| crystal | space group | functional | bulk modulus B0 [GPa] | observed |
|---|---|---|---|---|
| intermetallic YAl₂ | No. 227 | revPBE | 77 | bulk modulus = 80 GPa |
| body-centered orthorhombic BeH₂ | - | BEEF-vdW, Reuss's bound, as under hydrostatic pressure | 21 | - |
| orthorhombic FeSe₂ | - | r²SCANh | 117 | bulk modulus = 121.6 GPa (marcasite type (ferroselite), single crystal, 298 K, second-order Birch-Murnaghan fit to 46 GPa, X-ray diffraction under pressure) |
| FeV₂O₄ (iron vanadium oxide) | No. 227 | DFT (LDA) | 215 | - |
| MnWO₄ (manganese tungsten oxide) | No. 13 | DFT (LDA) | 149 | bulk modulus = 131 GPa (single crystal, high-pressure single-crystal diffraction of Macavei and Schulz) |
| CuAs₂O₄ | No. 135 | vdW-DF2 | 25 | - |
| spinel MnV₂O₄ | - | vdW-DF3-opt2 | 174 | - |
| B2 RuAl | No. 221 | PBE+D3 | 221 | bulk modulus = 208 GPa (polycrystal, experimental column of Table 8) |
| Ca2Fe2O5 | Pnma | rVV10 | 124 | - |
| BaV₂O₆·H₂O | No. 19 | r²SCAN+rVV10 | 37 | - |
| hcp Mg | No. 194 | PET-OMAD, Reuss's bound at 300 K, on a structure that the potential relaxed and DFT didn't | 32 | bulk modulus = 35.4 GPa (300 K) |
| Cs₂CuCl₄ (cesium copper chloride) | No. 62 | DFT (r2SCAN) | 14 | bulk modulus = 15 GPa |
| Na2Mg(CO3)2 | R-3 | B3LYP, Reuss's bound, as under hydrostatic pressure | 64 | bulk modulus = 71.1 GPa (single crystal, synchrotron single-crystal XRD in a diamond-anvil cell to 13.7 GPa) |
| W | No. 229 | revTPSS | 334 | bulk modulus = 323 GPa (298 K) |
| buetschliite (K₂Ca(CO₃)₂) | - | PET-OMat, Reuss's bound at 300 K, on a structure that the potential relaxed and DFT didn't | 35 | bulk modulus = 48.8 GPa (single crystal, 298 K, single-crystal synchrotron XRD in helium to 6 GPa) |
| cubic Laves phase LaAl2 | Fd-3m | r²SCAN+D3 | 72 | bulk modulus = 69 GPa |